Calculated properties

With r²SCAN, we obtain for MgZn3O4 (magnesium zinc oxide) (space group P3m1) a calculated least direct gap of 1.68 eV. As measured, MgZn3O4 (alloy, P63mc) has a band gap of 3.83 eV (film, optical absorption). With rev-vdW-DF2, we obtain for Tl2SrTe2 (thallium strontium telluride) (space group R-3m) a formation energy of -0.86 eV/atom.